DFT results

| Formula | Space group | Theory | Result | measured |
|---|---|---|---|---|
| hcp Co | - | revPBE+D3 | lattice parameter a 2.463 Å; lattice parameter c 3.981 Å | a = 2.51, c = 4.09 Å (hcp, 298 K) |
| Li2SO4·H2O | P21 | MS2 | formation energy -1.66 eV/atom | formation enthalpy = -1.799 eV/atom (298.15 K, National Bureau of Standards evaluation of thermochemical measurements) |